* SrY3Mg4 in P4/mmm: DFT (PBEsol) theoretical band gap 0.00 eV
* SnSi3CGe3 in P3m1: PET-OMAD-S (machine-learned potential) elastic constant C44 42.66 GPa, Poisson's ratio (Hill average) 0.251, Vickers hardness (empirical estimate) 7.641 GPa, longitudinal speed of sound in a polycrystal 5.786 km/s, transverse speed of sound in a polycrystal 3.335 km/s, elastic Debye temperature 407.9 K
* Mn3Fe2Ni2 in R3m: DFT (PBEsol) volume 10.2 Å³ per atom
* Sr2AuAl in R3m: vdW-DF-cx density of states within about 0.2 eV of the Fermi level 0.786 states/eV per atom, mean Fermi velocity 3.635 10⁵ m/s
* Cu (copper) in Fm-3m, [001] axis strained uniaxially by +1.5%: DFT (r2SCAN) volume 11.5 Å³ per atom [expt.: unstrained Cu (Fm-3m): volume 11.50 Å³/atom (diffraction)]
* VSn3S4Te4 in P3m1: r²SCAN+rVV10 theoretical band gap 0.00 eV
* PbRu2S6 in P-31m, at 6 GPa: DFT (PBEsol) theoretical band gap 0.00 eV
* Zn2SnGeN4 in Pmn21, (010) biaxial strain, ε = +1.5%: WC theoretical band gap 0.72 eV